Crystal & Space group & System & Theory & Result & lab value \\
\hline
Mg3NiO4 & I4/mmm, tetragonal & - & r2SCAN+U & theoretical minimum direct energy gap 4.29 eV & - \\
LuAsO3 & R3m, rhombohedral & - & r2SCAN+rVV10 & magnetization M 0.00 μB per atom & - \\
CsCu3Se2 & R-3m & - & r²SCAN & magnetization M 0.00 μB per atom & - \\
rhombohedral lead scandium niobate & R3, rhombohedral & - & r2SCAN+rVV10 & heat of formation -2.58 eV per atom & - \\
Bi2GeTe4 & R-3m & - & r2SCAN+rVV10 & B_0 32 GPa & - \\
CuNiO(SO4) & C2/c, monoclinic & - & r2SCAN+U & density ρ 4.47 g/cm³; formation energy with respect to competing phases 77 meV atom⁻¹ & - \\
antiperovskite Cr3GaN & Pm-3m & no spin & r²SCAN & density ρ 7.29 g/cm³; cohesive energy E_c 3.73 eV per atom; DOS at the Fermi level 0.991 per eV per atom & - \\
RbMgIBr2 & P4/mbm, tetragonal & - & r²SCAN & density ρ 4.02 g/cm³; formation energy with respect to competing phases 44 meV atom⁻¹; cohesive energy E_c 2.95 eV per atom & - \\
FeNi & I41/amd, tetragonal & - & r²SCAN & magnetization M 1.84 μB per atom & FeNi (alloy, Fm-3m): saturation moment per atom 1.64 μB (magnetic induction) \\
NbTeCl & Pnma, orthorhombic & - & HSEsol & magnetization M 0.00 μB per atom & - \\
Ag3Au2SbTe4 & Cmc21, orthorhombic & - & r2SCAN+rVV10 & cell volume per atom 26.6 Å^3/atom & - \\
CsZnSb & P4/nmm, tetragonal & - & GGA-PBE & magnetization M 0.00 μB per atom & - \\